We ran PET-MAD-S 1.6+D3(BJ) (machine-learned potential) on rhombohedral SbI3 ((0001) in-plane biaxial strain of +3%) and found that its E_strained − E_unstrained is 5.878 meV per atom and its average in-plane stress (tensile positive) is 0.712 GPa.
We ran SevenNet-l3i5 (machine-learned potential) on MoCrC2 (Pmm2) and found that its G_VRH is 169.5 GPa, its VRH-averaged elastic modulus E is 445.6 GPa, its Poisson's ratio (Voigt–Reuss–Hill average) is 0.315, its isotropic aggregate V_P is 9.125 km/s, its polycrystalline transverse sound velocity is 4.744 km/s and its elastic-constant Debye temperature T_D is 746.8 K.
When ordered Sn0.5Ge0.5O2 (Pnc2) ((001) in-plane biaxial strain of -1.5%) is calculated with PET-MAD-S 1.6+D3(BJ) (machine-learned potential), the E_strained − E_unstrained is 6.042 meV per atom and the average in-plane stress (tensile positive) is -6.189 GPa.
When CaSnO3 (R-3) (at 9 GPa) is calculated with PBEsol, the calculated band gap is 3.4 eV. In experiments on CaSnO3 (R-3) at ambient pressure, the band gap is 4.4 eV (powder, optical absorption).
We ran MACE-MPA-0 (machine-learned potential) on InScYN3 (P3m1) and found that its cell volume per atom is 13 Å^3/atom.
We ran PBE on GaScLuN3 (I4mm) (remark: doubtful: the gap is so narrow that the bands may be inverted) and found that its harmonic mean of the directional hole effective masses is 0.300 mₑ.
We ran PET-MAD-S 1.6 (machine-learned potential) on HfC (Fm-3m) (on the lattice of TaC) and found that its G_VRH is 228.8 GPa, its VRH-averaged elastic modulus E is 559.0 GPa, its C11 is 764.4 GPa, its C12 is 119.8 GPa and its C44 is 181.4 GPa. Experimentally, unstrained HfC (B1 NaCl, Fm-3m) has a C11 of 500 GPa (298 K) and a C12 of 114 GPa (298 K). Experimentally, unstrained HfC (Fm-3m) has a shear modulus of 193 GPa (polycrystal, 298 K, C/Hf 0.967, adjusted to zero porosity), a Young's modulus of 410 GPa (reference value at or below room temperature) and a C44 of 180 GPa.
We ran PBEsol on ordered LuIn0.5Ga0.5Se3 (P-6m2) and found that its formation energy per atom is -1.0 eV atom⁻¹.
We ran r2SCAN+D3(BJ) on Ga2Cd3O5Cl2 (I4/mmm) (remark: doubtful: it includes the strain energy of another functional's geometry) and found that its formation energy per atom is -1.5 eV atom⁻¹.
When CsCl-type AuCs (Pm-3m) is calculated with PBE+SOC, the cell volume per atom is 42 Å^3/atom. Measurements on AuCs (Pm-3m) find a volume of 38.71 Å³/atom (diffraction).
We ran GFN1-xTB (tight binding) on face-centered cubic Ag and found that its isotropic aggregate V_P is 3.876 km/s, its polycrystalline transverse sound velocity is 1.526 km/s and its elastic-constant Debye temperature T_D is 193.2 K. As measured, it has a longitudinal speed of sound of 3640 m/s, a transverse speed of sound of 1660 m/s and a Debye temperature of 225 K (compiled low-temperature limit).
We ran PBE on GeSi2 (Cm) (under 2 GPa pressure) (remark: doubtful) and found that its average electron effective mass is 0.29 mₑ.
When ordered Cd0.5Hg0.5Ni2O4 (F-43m) is calculated with LDA, the mean density of states in a window of roughly ±0.4 eV centred on E_F is 0.656 states/eV per atom, the spin polarization around the Fermi energy is 37.36 % and the largest single-site spin moment (m_max) is 0.459 μ_B.
We ran PBEsol on NiPtIr2Si4 (Pm) ((100) in-plane biaxial strain of +2.4%) and found that its mean density of states in a window of roughly ±0.2 eV centred on E_F is 0.172 states/eV per atom, its E_strained − E_unstrained is 18.17 meV per atom and its average in-plane stress (tensile positive) is 8.510 GPa.
We ran LDA on ZnO (F-43m) (strained +1.8% in shear between [001] and [110]) (remark: without LO-TO splitting) and found that its highest-frequency Γ mode without LO–TO splitting is 404 cm-1. As measured, unstrained ZnO (P63mc) has a highest zone-centre phonon of 551.7 cm⁻¹ (single crystal, 10 K, inelastic neutron scattering).
When AuInO (P-42m) (under 4 GPa pressure) is calculated with PBEsol, the cell volume per atom is 19 Å^3/atom.
We ran LDA on K2SeO (P6_3mc) (uniaxial strain ∥ [0001]: +0.8%) and found that its cell parameter a is 4.632 angstrom, its cell length c is 9.845 angstrom, its density ρ is 3.143 g/cm3, its average nearest-neighbour interatomic distance is 2.354 angstrom, its d_min(K–first shell) is 2.718 angstrom and its first-shell K bond distance (max.) is 3.541 angstrom.
When L12 Ni3Pt (Pm-3m) is calculated with PBEsol (remark: doubtful), the mean Fermi velocity ⟨v_F⟩ is 2.254 10⁵ m/s.
When HfZrV2Si4 (Pmm2) is calculated with MACE-MPA-0 (machine-learned potential), the cell volume per atom is 16 Å^3/atom.
We ran PBEsol on Nb2TaPO10 (P-4) and found that its formation energy per atom is -2.6 eV atom⁻¹.
We ran PBE on Y2Mg3As4 (P-43m) and found that its static dielectric constant κ is 12.
We ran SevenNet-0 (machine-learned potential) on ZnPtSi2 (P-3m1) (remark: without LO-TO splitting) and found that its highest-frequency Γ mode without LO–TO splitting is 269 cm-1.
When PdFe3 (C2/m) is calculated with EAM (force field), the cell volume per atom is 13 Å^3/atom. Experiment gives PdFe3 (Pm-3m) a volume of 13.91 Å³/atom (diffraction).
We ran PET-OMat-S (machine-learned potential) on Si3C2Ge (Pmm2) (+0.8% biaxial strain in the (010) plane) and found that its E_strained − E_unstrained is 0.846 meV per atom and its average in-plane stress (tensile positive) is 1.849 GPa.
When CdMgZn2Te4 (Pmm2) (+4.5% uniaxial strain along [010]) is calculated with PBE, the cell parameter a is 4.492 angstrom, the unit cell dimension b is 9.379 angstrom, the cell length c is 6.250 angstrom, the density ρ is 4.905 g/cm3, the average nearest-neighbour interatomic distance is 2.741 angstrom and the d_min(Cd–first shell) is 2.847 angstrom.
We ran PET-MAD-S 1.6 (machine-learned potential) on Ga2BAsSb2 (I-4m2) and found that its lowest optical phonon frequency at Γ (imaginary shown as negative) is -103.9 cm-1.
We ran PBE on dhcp Pd (P6_3/mmc) ((0001) in-plane biaxial strain of +2%) (remark: without LO-TO splitting) and found that its highest-frequency Γ mode without LO–TO splitting is 211 cm-1.
When Ga6Au4Rb (P-6m2) is calculated with PET-OMat-S (machine-learned potential), the G_VRH is 22.45 GPa, the VRH-averaged elastic modulus E is 60.03 GPa, the C11 is 92.41 GPa, the C12 is 47.32 GPa, the C13 is 49.85 GPa and the C33 is 75.75 GPa.
When Al2PSb (R3m) (-1.5% biaxial strain in the (10-10) plane) is calculated with WC, the calculated E_g (direct) is 0.243 eV.
When BaSrNb2O6 (P4/mmm) is calculated with PBEsol, the formation energy per atom is -3.0 eV atom⁻¹.
We ran PBE0 on ordered ScTa0.5Nb0.5O4 (I-4) and found that its calculated E_g (direct) is 6.107 eV.
We ran MS2 on Ni2CoGe6 (I4/mmm) (lattice parameters set to CoNi2Si6 values) and found that its mean density of states in a window of roughly ±0.2 eV centred on E_F is 0.188 states/eV per atom.